Simulation summary

BiN$_2$F$_5$ [Immm, orthorhombic] by DD-PBE0 -> calculated minimum vertical band gap 7.801 eV
SrP$_6$ [Fddd, orthorhombic] by DFT-LDA (remark: doubtful: it includes the strain energy of another functional's geometry) -> E$_f$ -0.20 eV atom⁻¹
LaPt$_4$AuGa$_2$ [R$\bar{3}$m, rhombohedral] by r2SCAN meta-GGA -> E$_f$ -0.69 eV atom⁻¹
AlB2-type CrB$_2$ by vdW-DF2 -> atomic volume 7.9 A^3/atom; vs expt.: volume 7.82 Å³/atom (diffraction)
Mo$_5$W$_4$Al [P4/mmm, tetragonal] by HSE06 hybrid DFT -> elastic tensor component C$_{33}$ 382.8 GPa, elastic tensor component C$_{44}$ 83.20 GPa, isotropic Poisson ratio (VRH) 0.318, polycrystalline longitudinal elastic wave velocity v$_l$ 5.598 km s⁻¹, isotropic aggregate V$_S$ 2.892 km s⁻¹, elastic-constant Debye temperature T$_D$ 386.6 K
Y2NiZn3 [Pmm2] by PBEsol+DMFT -> largest local d moment surviving at long times in the paramagnet 0.050 μ_B, largest instantaneous d-shell moment m$_{inst}$ 0.985 μ_B, quasiparticle mass renormalisation 1.049
In2PbZnCl6 [R-3] by MACE-MPA-0 (machine-learned potential) -> elastic tensor component C$_{44}$ 7.21 GPa, isotropic Poisson ratio (VRH) 0.372, polycrystalline longitudinal elastic wave velocity v$_l$ 2.856 km s⁻¹, isotropic aggregate V$_S$ 1.288 km s⁻¹, elastic-constant Debye temperature T$_D$ 139.8 K
Cr$_2$HgN [Pmmn, orthorhombic] by DFT (PBEsol) -> volumetric mass density 10.44 g cm⁻³, ⟨d$_{NN}$⟩ 2.152 Å, unit cell dimension a 2.946 Å, unit-cell parameter b 3.783 Å, lattice constant c 9.099 Å, mean bond length between the Hg site and its 12 nearest neighbours 2.991 Å